DFT results

Calculations on CsBi [P4/mmm, #123] with PET-OMAD-S (machine-learned potential) yield a Voigt–Reuss–Hill shear modulus of 18.24 GPa, a VRH Young's modulus of 43.07 GPa, an elastic modulus C$_{11}$ of 50.80 GPa, an elastic modulus C$_{12}$ of 3.33 GPa, an elastic modulus C$_{13}$ of 9.77 GPa and an elastic modulus C$_{33}$ of 56.16 GPa. With DFT-PBEsol, we obtain for PbF$_2$ (lead fluoride) [Fm$\bar{3}$m, #225] a Voigt–Reuss–Hill shear modulus of 24.08 GPa, a VRH Young's modulus of 65.45 GPa, an elastic modulus C$_{11}$ of 113.1 GPa, an elastic modulus C$_{12}$ of 59.57 GPa, an elastic modulus C$_{44}$ of 22.44 GPa and an isotropic Poisson ratio (VRH) of 0.359. In experiments on it, the shear modulus is 22.43 GPa (fluorite, single crystal, 298 K, Hill average of single-crystal constants, resonance), the Young's modulus is 60.6 GPa (β), the C11 is 88.8 GPa (cubic, single crystal, 300 K), the C12 is 47.2 GPa (cubic, single crystal, 300 K), the C44 is 20.8 GPa (at room temperature, on a single crystal) and the Poisson's ratio is 0.333 (fluorite, single crystal, 300 K, Hill average of single-crystal constants, ultrasonic pulse). Calculations on ordered Mg$_{0.5}$Zn$_{0.5}$S$_{0.5}$Se$_{0.5}$ [P3m1, #156] with PET-OMAD-S (machine-learned potential) yield a Voigt–Reuss–Hill shear modulus of 21.50 GPa, a VRH Young's modulus of 57.37 GPa, an elastic modulus C$_{11}$ of 86.59 GPa, an elastic modulus C$_{12}$ of 43.72 GPa, an elastic modulus C$_{13}$ of 37.70 GPa and an elastic modulus C$_{33}$ of 108.4 GPa. Calculations on ZrNb$_3$C$_4$ [Pm$\bar{3}$m, #221] with PET-OMAD-S (machine-learned potential) yield a Voigt–Reuss–Hill shear modulus of 150.4 GPa, a VRH Young's modulus of 378.4 GPa, a maximum phonon frequency at Γ (simulation cell) of 640.1 cm-1, a mixing enthalpy with respect to Fm$\bar{3}$m ZrC and Fm$\bar{3}$m NbC of -16.43 meV atom⁻¹, an isotropic Poisson ratio (VRH) of 0.258 and a longitudinal wave speed c$_L$ in a polycrystal of 7.782 km s⁻¹. Calculations on ordered Cs$_{0.75}$K$_{0.25}$Br [Pm$\bar{3}$m, #221] with PET-OMAD-S (machine-learned potential) yield a Voigt–Reuss–Hill shear modulus of 5.94 GPa, a VRH Young's modulus of 15.43 GPa, a maximum phonon frequency at Γ (simulation cell) of 85.45 cm-1, a mixing enthalpy with respect to Fm$\bar{3}$m KBr and Fm$\bar{3}$m CsBr of 20.07 meV atom⁻¹, an isotropic Poisson ratio (VRH) of 0.299 and a longitudinal wave speed c$_L$ in a polycrystal of 2.413 km s⁻¹. With DFT-PBEsol, we obtain for Li4BrCl3 [Pm-3m] a Voigt–Reuss–Hill shear modulus of 22.31 GPa, a VRH Young's modulus of 54.76 GPa, a maximum phonon frequency at Γ (simulation cell) of 307.1 cm-1, a mixing enthalpy with respect to Fm$\bar{3}$m LiCl and Fm$\bar{3}$m LiBr of 12.24 meV atom⁻¹, an isotropic Poisson ratio (VRH) of 0.227 and a longitudinal wave speed c$_L$ in a polycrystal of 4.942 km s⁻¹. Calculations on fluorite-type strontium fluoride with PET-OMAD-S (machine-learned potential) yield a Voigt–Reuss–Hill shear modulus of 35.47 GPa, a VRH Young's modulus of 91.76 GPa, an elastic modulus C$_{11}$ of 127.7 GPa, an elastic modulus C$_{12}$ of 47.17 GPa, an elastic modulus C$_{44}$ of 32.60 GPa and a maximum phonon frequency at Γ (simulation cell) of 347.2 cm-1. In the lab, it shows a shear modulus of 34.6 GPa (300 K, Hill average of single-crystal elastic constants), a Young's modulus of 89 GPa, a C11 of 124 GPa, a C12 of 43.05 GPa (fluorite, single crystal, 300 K, ultrasonic) and a C44 of 31.7 GPa. With DFT-PBEsol, we obtain for ordered Na$_{0.25}$Li$_{0.75}$Cl [Pm$\bar{3}$m, #221] a Voigt–Reuss–Hill shear modulus of 20.69 GPa, a VRH Young's modulus of 51.19 GPa, a maximum phonon frequency at Γ (simulation cell) of 283.7 cm-1, a mixing enthalpy with respect to Fm$\bar{3}$m LiCl and Fm$\bar{3}$m NaCl of 33.35 meV atom⁻¹, an isotropic Poisson ratio (VRH) of 0.237 and a longitudinal wave speed c$_L$ in a polycrystal of 5.283 km s⁻¹.